Relaxed structures from a DFT study of interstitial Si in MgAl2O4 (Fd-3m)

They can include metastable forms and reference structures, such as a clean host or a free molecule. Learned potentials proposed many of the starting structures, and made any amorphous part.

A periodic cell (Al24Mg12O48Si, charge +2), relaxed in r2SCAN with forces of up to 0.26 eV/Å left:
85
Lattice="-8.0847 -4.0424 4.0424 -4.0424 4.0424 8.0847 -4.0424 8.0847 -4.0424" pbc="T T T"
Al -4.1 6.033 -2.021
Al -6.054 8.111 -1.892
O -5.971 6.185 -1.843
O -9.966 3.92 -0.059
O -4.13 6.161 -0.078
Al -8.077 4.019 0.038
Al -6.055 6.054 0.042
O -5.946 7.971 -0.031
O -3.91 1.948 0.198
Al -2.01 2.065 0.17
O -6.178 4.126 0.17
O -7.976 5.916 0.153
Mg -11.141 5.033 1.015
Mg -7.038 1.031 1.065
Mg -7.068 9.128 1.052
O -10.316 1.818 1.842
O -6.19 5.954 1.936
O -3.943 0.175 2.043
O -2.135 1.974 2.037
Al -6.039 4.087 2.026
Al -8.109 6.137 1.995
O -8.227 -0.098 2.14
Al -4.036 2.073 2.115
O -8.004 4.144 2.067
O -10.039 6.191 2.115
O -8.234 7.996 2.103
O -5.957 2.208 2.226
O -12.216 3.919 2.189
O -4.16 3.996 2.236
Mg -9.272 2.83 2.883
Mg -5.021 -0.994 3.122
Mg -5.057 7.051 3.067
O -8.224 -1.903 3.932
O -10.019 -0.098 3.928
O -8.261 6.217 3.895
O -10.054 7.997 3.924
Al -8.117 0.012 4.041
O -4.176 2.221 4.023
Al -10.161 6.138 4.044
Al -8.119 8.084 4.04
O -6.23 0.128 4.132
Al -6.048 1.991 4.094
Al -12.122 4.021 4.078
O -6.074 4.093 4.077
Al -3.903 4.088 4.106
Mg -8.052 4.359 4.105
O -6.211 8.173 4.12
O -8.01 9.978 4.146
O -7.993 2.059 4.165
O -10.089 4.144 4.154
O -12.002 5.916 4.184
Mg -11.093 1.032 5.117
Mg -11.104 9.13 5.088
Si -6.316 4.551 5.841
O -8.026 0.128 5.928
O -8.037 8.172 5.946
O -6.189 1.84 5.967
O -11.987 4.128 5.977
O -3.751 4.188 5.996
O -10.224 5.953 5.964
Al -6.138 8.056 6.02
Al -6.096 -0.014 6.063
Al -8.061 1.99 6.109
Al -10.132 4.087 6.118
O -8.076 4.094 6.082
Al -12.117 6.057 6.105
O -6.034 6.181 6.122
Al -14.047 8.109 6.102
O -9.93 2.207 6.199
O -14.001 6.183 6.186
O -12.188 7.974 6.211
Mg -9.033 -0.996 7.137
Mg -5.032 3.043 7.121
Mg -9.091 7.049 7.098
O -8.133 2.223 7.98
O -9.919 3.997 7.994
O -12.234 6.16 8.03
Al -10.041 2.074 8.12
Al -14.177 6.034 8.058
O -10.112 0.176 8.211
O -11.958 1.945 8.246
Al -8.051 4.091 8.253
O -6.16 4.189 8.403
O -10.119 1.973 10.02
Al -11.987 2.066 10.146

A periodic cell (Al52Mg26O104Si, charge +2), relaxed in r2SCAN with forces of up to 0.11 eV/Å left:
183
Lattice="12.1271 4.0424 0 4.0424 0 12.1271 0 -12.1271 4.0424" pbc="T T T"
Mg 9.111 1.018 1.005
Al 2 -4.115 1.945
O 1.877 -2.289 1.877
O 9.988 -2.127 1.901
O 12.196 0.072 1.877
Al 8.087 -2.015 2.014
Al 6.128 0.026 2.044
O 4.204 0.279 2.041
Al 12.106 1.988 1.976
O 3.923 -4.175 2.128
O 6.17 -1.874 2.123
O 8.001 -0.094 2.134
O 10.228 2.11 2.169
Si 2.579 0.186 2.405
Mg 7.088 -5.051 3.019
Mg 11.1 -1.03 3.025
Mg 2.332 -1.893 3.728
O 6.185 -8.186 3.924
O 3.906 -5.938 3.942
O 12.001 -5.926 3.9
O 10.219 -4.141 3.926
O 2.118 -4.038 3.948
O 7.981 -1.898 3.924
O 6.194 -0.084 3.932
O 12.184 2.164 3.929
Al 8.095 -8.076 4.028
Al 10.095 -6.05 4.029
Al 2.009 -6.045 4.05
Al 4.099 -4.066 4.038
Al 12.124 -4.032 4.028
Al 6.067 -2.002 4.026
Al 8.1 0.002 4.049
O 10.009 -7.975 4.143
O 8.2 -6.171 4.145
O 5.977 -3.93 4.143
O 2.107 0.187 4.132
Al 10.098 2.008 4.059
O 4.176 -10.184 4.168
O 1.92 -7.978 4.176
O 4.176 -2.147 4.155
O 12.239 -2.12 4.168
O 10.029 0.114 4.173
O 8.21 1.91 4.165
Mg 0.864 -11.211 4.907
Mg 5.084 -7.03 5.024
Mg 9.081 -3.037 5.04
Mg 5.055 1.02 5.044
Mg 12.989 0.887 5.206
O 6.031 -10.158 5.946
O 8.206 -7.97 5.946
O 4.175 -3.935 5.95
O 5.975 -2.125 5.945
O 10.003 -6.172 5.951
O 1.895 -6.125 5.953
O 12.266 -3.955 5.958
O 2.137 -1.895 6.021
O 8.197 0.118 5.956
O 10.031 1.906 5.955
Al 4.214 -9.917 6.058
Al 10.076 -8.087 6.057
Al 2.028 -7.992 6.058
Al 8.095 -6.052 6.058
Al 6.088 -4.038 6.062
Al 12.088 -2.054 6.089
Al 4.096 -2.024 6.066
Al 10.07 -0.027 6.093
O 2.223 -10.126 6.233
O 11.935 -8.188 6.182
O 3.926 -8.12 6.162
O 6.189 -5.946 6.17
O 7.986 -4.153 6.173
O 10.191 -1.945 6.186
O 11.943 -0.183 6.24
O 3.943 -0.103 6.181
Mg 7.124 -9.061 7.108
Mg 11.116 -5.051 7.076
Mg 3.049 -5.034 7.076
Mg 7.091 -1.014 7.073
O 3.909 -1.925 7.946
O 3.969 -9.901 7.987
O 10.209 -8.214 8.007
O 2.132 -8.139 7.952
O 7.985 -5.952 7.97
O 6.185 -4.145 7.969
O 11.996 -1.937 7.993
O 10.191 -0.129 7.994
Al 4.073 -8.016 8.105
Al 12.052 -8.038 8.074
Al 6.08 -6.043 8.083
Al 8.094 -4.043 8.085
Al 10.092 -2.037 8.1
Al 4.051 0 8.081
Al 12.094 -0.025 8.117
Al 14.139 2.007 8.076
Al 2.054 -9.951 8.196
O 5.964 -7.95 8.187
O 12.293 -6.166 8.188
O 4.162 -6.146 8.192
O 10.002 -3.945 8.207
O 8.194 -2.141 8.195
O 5.952 0.11 8.171
O 14.016 0.114 8.161
O 12.236 1.906 8.156
Mg 9.085 -7.06 9.107
Mg 5.057 -3.031 9.082
Mg 13.122 -3.008 9.12
Mg 9.105 1.037 9.07
O 12.297 -7.967 9.946
O 4.15 -7.949 9.992
O 5.957 -6.166 9.987
O 14.059 -6.14 10.024
O 8.201 -3.935 10
O 9.994 -2.133 10.01
Al 6.068 0 10.05
O 4.146 0.111 9.977
O 12.226 0.115 9.994
O 14.03 1.909 9.97
Al 8.088 -10.095 10.109
Al 6.069 -8.07 10.104
Al 4.047 -6.042 10.105
Al 12.123 -6.045 10.13
Al 10.103 -4.038 10.116
Al 8.088 -2.029 10.093
Al 14.141 0.003 10.094
Al 12.131 2.029 10.088
Al 2.062 -12.085 10.155
O 6.174 -9.982 10.206
O 7.978 -8.189 10.213
O 10.229 -5.96 10.216
O 12.02 -4.155 10.219
O 3.921 -4.138 10.195
O 6.185 -1.914 10.195
O 14.257 -1.897 10.205
O 7.997 -0.101 10.166
O 10.224 2.135 10.21
Mg 3.056 -9.051 11.145
Mg 11.128 -9.061 11.103
Mg 7.085 -5.064 11.097
Mg 11.101 -1 11.127
Mg 15.143 3.024 11.081
O 6.187 -0.079 11.911
O 7.975 -9.985 12.006
O 6.171 -8.185 12.01
O 14.246 -8.215 12.002
O 3.924 -5.951 12.002
O 12.018 -5.956 12.019
O 10.209 -4.148 12.026
O 7.974 -1.863 12.024
O 14.251 -0.098 11.997
Al 8.104 0.038 12.016
O 12.037 2.136 12.003
Al 6.064 -10.094 12.111
Al 8.083 -8.078 12.124
Al 10.102 -6.055 12.136
Al 4.028 -4.046 12.098
Al 12.121 -4.031 12.133
Al 6.073 -2.031 12.108
Al 14.14 -2.009 12.119
O 4.149 -10.217 12.223
O 9.999 -7.968 12.233
O 8.191 -6.174 12.239
O 5.937 -3.96 12.184
O 14.031 -3.917 12.233
O 4.151 -2.111 12.219
O 12.23 -2.119 12.232
O 9.973 0.128 12.268
Mg 5.046 -7.066 13.121
Mg 13.142 -7.069 13.138
Mg 9.073 -3.009 13.155
O 5.952 -10.208 14.015
O 8.195 -7.971 14.04
O 9.995 -6.174 14.046
O 12.233 -3.922 14.034
Al 4.039 -10.092 14.121
Al 10.111 -8.078 14.14
Al 8.09 -6.068 14.145
Al 14.144 -4.03 14.14
O 3.934 -8.18 14.248
O 12.023 -8.194 14.246
O 14.257 -5.941 14.244
O 6.155 -5.961 14.282
Mg 7.067 -9.093 15.149
Al 10.146 -10.087 16.15

A periodic cell (Al52Mg26O104Si, charge +2), relaxed in r2SCAN:
183
Lattice="12.1271 4.0424 0 4.0424 0 12.1271 0 -12.1271 4.0424" pbc="T T T"
Mg 9.097 1.01 1.013
O 10.003 -2.114 1.891
O 4.141 0.092 1.89
O 1.895 -2.108 1.994
Al 8.085 -2.016 2.011
Al 6.054 -0.01 2.006
O 12.209 0.128 1.991
Al 2.017 -4.041 2.113
O 6.165 -1.923 2.122
O 7.967 -0.114 2.125
Al 12.102 2.044 2.069
O 10.193 2.138 2.138
O 3.935 -4.159 2.167
Mg 7.073 -5.041 3.014
Mg 3.041 -0.987 3.063
Mg 11.077 -1.015 3.058
O 6.171 -8.21 3.927
O 11.987 -5.975 3.916
O 10.188 -4.16 3.919
O 7.961 -1.924 3.927
O 6.153 -0.122 3.919
Al 8.073 -8.093 4.037
Al 1.985 -6.126 3.995
Al 10.082 -6.07 4.029
O 3.92 -5.966 3.967
O 2.127 -4.184 3.986
Al 12.097 -4.072 4.013
Al 6.057 -2.022 4.026
Al 8.067 -0.007 4.048
O 11.983 2.152 3.952
O 4.141 -10.232 4.132
O 1.881 -8.03 4.104
O 9.975 -7.984 4.15
Al 4.028 -4.067 4.05
O 12.197 -2.166 4.111
O 1.895 0.121 4.145
Al 10.077 2.03 4.051
O 8.163 -6.166 4.161
O 5.93 -3.951 4.175
O 4.135 -2.162 4.164
O 9.971 0.112 4.161
O 8.171 1.901 4.16
Mg 0.99 -11.134 5.03
Mg 5.054 1.023 5.031
Mg 13.113 1.028 5.042
Mg 5.08 -7.08 5.055
Mg 9.084 -3.04 5.051
O 1.811 -6.29 5.848
O 5.94 -10.229 5.937
O 12.197 -3.979 5.914
O 5.929 -2.131 5.944
Al 4.035 -10.12 6.039
Al 1.975 -8.155 6.007
O 8.161 -7.964 5.959
O 9.959 -6.169 5.954
Al 6.079 -4.008 6.031
Al 12.075 -2.065 6.011
Al 4.016 -1.932 6.014
O 8.174 0.091 5.964
O 9.982 1.903 5.959
Al 10.082 -8.081 6.066
Al 8.073 -6.06 6.064
O 4.117 -3.947 6.078
O 2.107 -1.878 6.141
O 3.916 -0.071 6.145
Al 10.088 0 6.056
Al 8.077 2.006 6.071
O 2.121 -10.021 6.153
O 3.912 -8.184 6.153
O 11.993 -8.183 6.176
O 6.15 -5.899 6.23
O 7.945 -4.123 6.231
O 10.204 -1.916 6.167
O 12.025 -0.131 6.152
Mg 2.862 -5.288 6.896
Mg 7.065 -9.124 7.061
Mg 11.125 -5.087 7.053
Mg 7.059 -1.039 7.1
O 3.917 -10.008 7.945
O 2.125 -8.179 7.938
O 3.886 -1.86 7.921
O 12.065 -1.903 7.941
O 10.186 -8.181 7.976
O 7.943 -5.906 8.008
O 10.226 -0.114 7.964
Al 12.123 -0.003 8.042
Al 14.101 2.114 8.048
Al 2.005 -10.11 8.07
Al 4.019 -8.125 8.052
Al 12.104 -8.07 8.09
Al 6.079 -6.132 8.103
O 6.039 -4.007 8.093
Al 8.215 -4.036 8.105
Mg 4.071 -3.723 8.107
Al 10.152 -2.013 8.073
Al 4.034 0.015 8.075
O 14.168 0.104 8.143
O 5.914 -7.992 8.154
O 12.235 -6.169 8.193
O 4.145 -6.045 8.184
O 10.074 -3.917 8.171
O 8.226 -2.146 8.217
O 5.941 0.112 8.184
O 12.245 1.893 8.161
Mg 9.091 -7.062 9.118
Mg 13.161 -3.02 9.098
Mg 9.084 0.998 9.083
Si 5.813 -3.557 9.856
O 12.267 0.104 9.947
O 4.111 -7.988 9.951
O 12.226 -7.964 9.995
O 5.951 -6.28 9.991
O 14.034 -6.158 9.977
O 8.363 -3.935 10.003
O 10.075 -2.102 9.98
O 4.133 0.109 9.984
O 14.031 1.921 9.962
Al 6.059 -8.134 10.102
Al 14.128 -8.052 10.084
Al 4.063 -6.129 10.117
Al 12.136 -6.063 10.108
O 4.05 -4.002 10.076
Al 10.196 -4.038 10.111
Al 8.212 -2.013 10.118
O 6.083 -1.923 10.125
Al 6.03 0.01 10.079
Al 14.12 0.043 10.109
Al 12.115 2.03 10.09
O 6.161 -10.004 10.209
O 7.968 -8.208 10.21
O 10.243 -5.949 10.215
O 12.061 -4.142 10.22
O 14.318 -1.846 10.191
O 7.954 -0.149 10.2
O 10.215 2.114 10.2
Mg 3.02 -9.11 11.115
Mg 11.103 -9.092 11.102
Mg 11.151 -0.981 11.116
Mg 15.168 3.015 11.113
Mg 7.106 -5.069 11.152
O 7.963 -10.002 12.019
O 6.16 -8.205 12.013
O 14.237 -8.154 11.994
O 3.967 -5.898 11.985
O 12.031 -5.942 12.018
O 10.247 -4.141 12.024
O 7.951 -1.938 11.995
O 6.157 -0.151 11.996
O 14.314 -0.07 11.983
O 12.015 2.11 12.002
Al 6.054 -10.11 12.127
Al 8.084 -8.091 12.125
Al 10.122 -6.061 12.128
Al 12.145 -4.035 12.129
Al 14.158 -2.005 12.124
Al 8.075 -0.002 12.113
Al 10.1 2.009 12.113
O 4.145 -10.213 12.23
O 9.998 -7.976 12.234
O 8.21 -6.181 12.249
O 14.059 -3.904 12.219
O 12.264 -2.106 12.219
O 9.984 0.095 12.219
Al 4.06 -4.029 12.258
O 4.168 -2.139 12.271
Al 6.073 -2.012 12.26
O 5.958 -3.934 12.409
Mg 5.052 -7.076 13.136
Mg 13.122 -7.066 13.141
Mg 9.089 -3.054 13.137
O 5.94 -10.23 14.035
O 8.195 -7.978 14.037
O 9.998 -6.176 14.045
O 12.243 -3.917 14.026
Al 4.019 -10.112 14.137
Al 10.1 -8.09 14.14
Al 14.145 -4.039 14.138
O 3.916 -8.202 14.237
O 12.01 -8.203 14.25
Al 8.091 -6.073 14.157
O 14.237 -5.949 14.248
O 6.172 -5.964 14.27
Mg 7.074 -9.113 15.132

A periodic cell (Al24Mg12O48Si, charge +1, atomic moments summing to 0.6 μB), relaxed in r2SCAN with forces of up to 0.18 eV/Å left:
85
Lattice="-8.0847 -4.0424 4.0424 -4.0424 4.0424 8.0847 -4.0424 8.0847 -4.0424" pbc="T T T"
Al -4.051 6.036 -1.981
Al -6.063 8.073 -1.989
O -5.966 6.175 -1.87
O -10.033 3.877 -0.133
O -4.162 6.152 -0.092
Al -1.998 2.004 0.043
Al -8.102 4.001 -0.004
Al -6.089 5.978 -0.015
O -5.964 7.949 0.045
O -3.889 1.879 0.113
O -6.198 4.101 0.083
O -8.02 5.895 0.083
Mg -7.212 9.236 0.863
Mg -7.091 0.937 0.99
Mg -11.094 4.994 1.05
O -6.26 5.872 1.848
O -3.905 0.092 1.942
O -8.016 4.094 1.898
O -10.226 1.891 1.957
O -2.131 1.882 1.961
Al -4.067 2.01 1.977
Al -6.08 4.015 2.007
Al -8.13 5.964 2.008
Al -10.074 8.066 2.017
Al -10.107 -0.018 2.09
O -5.984 2.105 2.089
O -4.163 3.916 2.103
O -9.983 6.162 2.131
O -8.079 7.956 2.118
O -12.251 3.919 2.18
Mg -5.989 7.727 2.217
O -8.169 -0.145 2.264
Mg -5.052 -1.026 3.028
Mg -9.066 2.975 3.053
O -4.226 2.155 3.846
O -5.962 3.922 3.909
O -8.2 6.159 3.932
O -9.982 7.953 3.927
O -8.174 -1.962 4.009
O -9.995 -0.141 3.994
Al -6.096 2.01 4.005
Al -12.07 4.002 4.033
Al -4.05 3.983 4.009
Al -8.072 -0.03 4.104
Al -10.083 6.028 4.05
Al -8.142 8.072 4.122
O -6.14 0.092 4.171
O -7.96 1.878 4.183
O -10.167 4.117 4.157
O -11.98 5.913 4.164
O -6.309 8.226 4.206
O -8.018 9.998 4.207
Mg -7.023 5.075 5.03
Mg -11.114 1.021 5.09
Mg -11.078 9.043 5.098
O -6.114 1.878 5.939
O -11.953 4.121 5.909
O -7.933 0.091 5.979
O -3.913 4.085 5.956
O -10.178 5.921 5.966
O -8.001 8.171 6.017
Al -8.018 2.001 6.073
Al -9.986 4.022 6.064
Al -12.077 6.045 6.075
Al -14.145 8.016 6.061
O -9.936 2.101 6.215
O -8.102 3.905 6.168
O -14.044 5.994 6.183
O -5.896 6.153 6.194
O -12.256 7.914 6.155
Mg -9.038 -1.055 7.069
Mg -5.06 3.014 7.096
Mg -9.083 7.022 7.12
Si -12.37 3.264 7.729
O -8.09 2.082 7.987
O -9.839 3.89 7.991
O -12.255 6.181 7.972
Al -9.934 1.929 8.127
Al -7.998 4.013 8.094
Al -14.173 6.055 8.145
O -10.171 0.011 8.212
O -11.869 1.75 8.228
O -6.13 4.142 8.232
O -10.179 1.849 10.018
Al -12.073 1.957 10.237

A periodic cell (Al24Mg12O48Si, charge +1, atomic moments summing to 0.5 μB), relaxed in r2SCAN:
85
Lattice="-8.0847 -4.0424 4.0424 -4.0424 4.0424 8.0847 -4.0424 8.0847 -4.0424" pbc="T T T"
Al -2.051 4.083 -2.022
Al -4.102 6.046 -2.034
O -5.969 6.176 -1.855
Al -6.057 8.1 -1.929
O -9.977 3.92 -0.064
O -4.136 6.166 -0.094
O -5.948 7.965 -0.054
Al -8.086 4.022 0.033
Al -6.056 6.055 0.035
O -6.182 4.125 0.146
O -7.979 5.922 0.148
O -3.881 1.931 0.157
Al -1.969 2.09 0.17
Mg -7.054 1.038 1.045
Mg -11.128 5.037 1.027
Mg -7.058 9.113 1.044
O -10.313 1.864 1.843
O -6.181 5.942 1.921
O -3.924 0.145 1.994
O -2.111 1.952 2.015
Al -6.007 4.042 2.005
Al -8.114 6.124 2.001
Al -4.022 2.043 2.078
O -5.918 2.139 2.147
O -7.997 4.143 2.055
O -10.045 6.206 2.112
O -8.22 8 2.109
O -8.184 -0.037 2.176
O -12.22 3.921 2.178
O -4.111 3.949 2.166
Mg -9.252 2.865 2.905
Mg -5.025 -0.977 3.106
Mg -5.07 7.038 3.077
O -5.925 3.918 3.868
O -8.288 6.224 3.869
O -10.048 7.999 3.937
O -8.163 -1.858 3.993
O -9.98 -0.037 3.972
O -4.127 2.159 3.983
Al -10.156 6.124 4.043
Al -8.114 8.081 4.044
Al -8.088 0.057 4.069
Al -6.02 2.021 4.066
Al -12.124 4.022 4.07
Al -3.973 4.057 4.082
O -6.2 8.18 4.148
O -8.023 9.991 4.133
O -6.201 0.155 4.152
O -7.984 2.071 4.172
O -10.102 4.143 4.16
Mg -7.965 4.369 4.192
O -12.01 5.922 4.177
Mg -11.112 1.038 5.103
Mg -11.113 9.113 5.099
Si -6.368 4.815 5.787
O -8.005 0.155 5.955
O -6.189 1.883 5.968
O -12.012 4.124 5.973
O -3.801 4.183 6.012
O -10.236 5.942 5.976
O -8.009 8.18 5.957
Al -6.084 0.019 6.073
Al -8.091 2.022 6.136
Al -10.152 4.043 6.15
Al -12.121 6.054 6.101
Al -14.086 8.101 6.1
O -10.01 2.14 6.238
O -8.289 3.918 6.231
O -14.011 6.177 6.188
O -12.211 7.965 6.209
O -5.855 6.321 6.3
Mg -9.051 -0.977 7.131
Mg -5.082 3.083 7.074
Mg -9.08 7.039 7.087
O -8.174 2.159 8.03
O -9.99 3.949 8.045
O -12.25 6.165 8.02
Al -10.078 2.043 8.135
Al -14.19 6.046 8.054
O -10.162 0.145 8.233
Al -8.075 4.057 8.183
O -12 1.931 8.276
O -6.145 4.183 8.356
O -10.141 1.953 10.046
Al -11.987 2.09 10.188

A periodic cell (Al52Mg26O104Si, atomic moments summing to 1.1 μB), relaxed in r2SCAN:
183
Lattice="12.1271 4.0424 0 4.0424 0 12.1271 0 -12.1271 4.0424" pbc="T T T"
Mg 9.135 1.073 0.948
O 1.878 -2.139 1.893
Al 8.177 -1.954 1.872
O 4.158 0.095 1.908
O 12.174 0.099 1.905
Al 1.955 -4.058 2.008
Al 6.08 0.006 2.003
O 7.947 0.002 2.012
Al 12.107 2.023 2.003
O 3.872 -4.146 2.133
O 6.232 -1.918 2.145
O 10.22 2.191 2.115
Mg 2.991 -1.012 2.997
Mg 7.092 -4.922 3.078
Mg 10.948 -1.062 3.065
O 8.825 -1.548 3.56
O 6.152 -8.176 3.939
O 3.832 -5.995 3.924
O 12.032 -5.986 3.889
O 2.049 -4.174 3.921
O 10.278 -4.189 3.875
O 6.238 -0.141 3.923
O 12.048 2.197 3.913
Al 6.046 -10.093 4.035
Al 8.067 -8.056 4.026
Al 1.955 -6.087 4.016
Al 10.104 -6.065 3.969
Al 12.134 -4.065 3.974
Al 8.181 0.139 3.962
O 4.129 -10.219 4.146
O 9.999 -7.941 4.146
O 8.184 -6.163 4.141
Al 3.919 -4.089 4.06
O 12.203 -2.15 4.141
Al 5.876 -2.062 4.067
O 8.22 1.997 4.13
Al 10.146 2.122 4.057
O 1.869 -8.011 4.161
O 5.739 -4.054 4.196
O 4.043 -2.147 4.154
O 1.937 0.101 4.16
O 10.139 0.316 4.182
Si 8.069 -2.593 4.597
Mg 1.029 -11.126 5.01
Mg 4.997 -7.067 5.031
Mg 5.075 0.977 5.043
Mg 13.098 1.028 5.036
Mg 9.828 -3.751 5.75
O 5.93 -10.204 5.944
O 8.211 -7.947 5.946
O 9.989 -6.044 5.935
O 8.235 0.171 5.901
Al 10.121 -8.046 6.045
O 1.862 -6.219 5.957
O 4.003 -3.973 5.977
O 12.106 -3.958 5.954
Al 10.13 0.06 6.05
O 10 2.004 5.98
Al 4.032 -10.113 6.052
Al 1.993 -8.113 6.063
Al 8.017 -6.089 6.06
Al 5.918 -4.09 6.092
O 5.75 -2.194 6.056
Al 3.932 -2.056 6.101
Al 12.131 -1.98 6.066
O 2.109 -10.014 6.18
O 3.904 -8.208 6.164
O 12.022 -8.146 6.159
O 6.115 -5.993 6.186
O 7.906 -4.235 6.241
O 2.07 -1.903 6.189
O 10.273 -1.879 6.196
O 3.914 -0.124 6.163
O 12.036 -0.079 6.2
Mg 7.106 -1.076 6.932
Mg 7.064 -9.074 7.039
Mg 2.947 -5.093 7.113
Mg 11.227 -5.197 7.2
O 3.942 -10.014 7.969
O 2.108 -8.219 7.966
O 10.244 -8.117 7.956
O 7.944 -5.988 7.986
O 6.114 -4.189 7.993
O 3.864 -1.909 8.003
O 12.024 -1.893 7.995
O 10.208 -0.082 7.975
Al 2.06 -10.131 8.106
Al 4.036 -8.099 8.072
Al 12.169 -8.083 8.086
Al 6.042 -6.094 8.086
Al 8.014 -4.061 8.101
O 9.984 -3.944 8.062
Al 10.098 -1.979 8.078
Al 4.055 -0.019 8.063
Al 12.116 0.021 8.101
O 5.986 0.071 8.146
Al 14.11 2.046 8.106
O 5.94 -7.992 8.183
O 4.132 -6.195 8.177
O 8.181 -2.147 8.184
O 14.01 0.134 8.208
O 12.213 1.935 8.216
O 12.309 -6.221 8.254
Mg 9.076 -7.076 9.107
Mg 5.029 -3.012 9.076
Mg 13.134 -3.039 9.09
Mg 9.082 1.029 9.092
O 4.149 -7.983 9.971
O 12.241 -7.977 10.011
O 5.949 -6.184 9.98
O 14.056 -6.186 10.009
O 8.201 -3.956 9.971
O 9.997 -2.157 9.96
O 4.175 0.093 9.97
O 12.216 0.134 10.002
O 14.009 1.937 10.012
Al 8.1 -10.073 10.103
Al 6.053 -8.094 10.098
Al 14.144 -8.084 10.12
Al 4.05 -6.052 10.067
Al 12.14 -6.083 10.133
Al 10.101 -4.054 10.086
Al 8.081 -2.031 10.088
Al 6.084 -0.024 10.066
Al 14.14 0.023 10.094
Al 12.101 2.044 10.111
O 6.183 -10.001 10.194
O 7.96 -8.178 10.222
O 10.213 -5.949 10.195
O 11.998 -4.17 10.171
O 3.922 -4.136 10.187
O 6.18 -1.932 10.204
O 14.265 -1.9 10.157
O 7.989 -0.128 10.203
O 10.192 2.159 10.217
Mg 3.072 -9.128 11.094
Mg 7.052 -5.052 11.107
Mg 11.09 -0.998 11.084
Mg 15.161 3.053 11.101
Mg 11.115 -9.051 11.155
O 3.958 -5.953 11.936
O 7.977 -9.98 12.011
O 6.163 -8.203 12.005
O 14.248 -8.178 12.022
O 11.997 -5.949 12.008
O 10.21 -4.136 11.998
Al 14.187 -2.05 12.022
O 7.979 -1.93 12.008
O 6.185 -0.132 11.996
O 14.252 -0.108 11.974
O 12.001 2.171 12.009
Al 6.081 -10.131 12.102
Al 8.069 -8.069 12.129
Al 10.089 -6.036 12.141
Al 4.019 -4.045 12.111
Al 12.13 -4.041 12.085
O 14.032 -3.975 12.134
O 12.25 -2.124 12.143
Al 6.054 -2.035 12.113
Al 8.085 -0.012 12.113
O 4.181 -10.245 12.214
O 8.179 -6.154 12.236
O 5.925 -3.937 12.224
O 4.136 -2.124 12.221
O 9.977 0.115 12.216
O 9.98 -7.936 12.253
Mg 5.03 -7.065 13.094
Mg 13.119 -7.062 13.124
Mg 9.094 -3.04 13.159
O 14.173 -2.18 13.824
O 5.979 -10.245 14.011
O 8.179 -7.954 14.039
O 12.273 -3.896 13.965
Al 4.066 -10.13 14.113
O 9.987 -6.119 14.061
Al 8.058 -6.046 14.148
Al 14.175 -4.043 14.069
O 3.963 -8.232 14.201
Al 10.09 -8.041 14.159
O 6.132 -5.964 14.236
O 14.272 -5.961 14.207
O 11.998 -8.167 14.254
Mg 7.061 -9.096 15.142
